VO (No. 129), [100], [001] shear strain component = +0.75% | r²SCAN | density of states within about 0.2 eV of the Fermi level 0.628 states/eV per atom | mean Fermi velocity 4.000 10⁵ m/s | energy relative to the unstrained cell -0.235 meV/atom | shear stress -0.732 GPa
1T-PtSe2 (No. 164), +1.5% strain along [11-20], no Poisson relaxation | r2SCAN+D3(BJ) (remark: without LO-TO splitting) | highest zone-center phonon frequency 227 cm⁻¹
L12 NbZn3 (No. 221) | WC | density of states within about 0.2 eV of the Fermi level 0.350 states/eV per atom | mean Fermi velocity 5.425 10⁵ m/s
ZnY2O4 (No. 227) | MACE-MPA-0 (machine-learned potential) | bulk modulus 127 GPa
LaNiGe2 (R-3m) | LDA | density of states within about 0.2 eV of the Fermi level 0.361 states/eV per atom | mean Fermi velocity 5.386 10⁵ m/s
TiInSb (P4/nmm) | HSE06 | volume 21.5 Å³ per atom
PbHg2ZnTe4 (No. 156) | LDA | formation energy -0.15 eV per atom
Cu2PbO2 (No. 15) | PBEsol (remark: without LO-TO splitting) | highest zone-center phonon frequency 608 cm⁻¹
KSe (No. 71) | GW (G0W0 from PBEsol) | calculated smallest direct gap 3.293 eV
Sr2Ca2Ru4Si3Ge (No. 107) | PET-OMAD-S (machine-learned potential) | bulk modulus 54 GPa
TlCdInI3Br3 (No. 1) | DD-r2SCANH | calculated band gap 3.80 eV
Na2Fe2OSe2 (No. 139) | PBEsol+SOC | density of states within about 0.2 eV of the Fermi level 0.555 states/eV per atom | largest spin moment on one atom 3.393 μB | largest orbital moment on one atom, in size 0.065 μB [observed: ordered moment 3 μB (powder, for Fe, 57Fe Mössbauer hyperfine field extrapolated to 0 K)]
stannite-type Cu2CdSnTe4, -0.8% axial strain in the [001] direction | r²SCAN | mean transverse strain 0.311 %
Y2Fe2CSi2 (No. 12), at a pressure of 6 GPa | PET-OMat-S (machine-learned potential) | volume 14.7 Å³ per atom
LuNbSe4 (No. 15) | r2SCAN+SOC | formation energy -1.23 eV per atom
Cd3SSeTe (No. 8) | HSE06 | calculated band gap 1.35 eV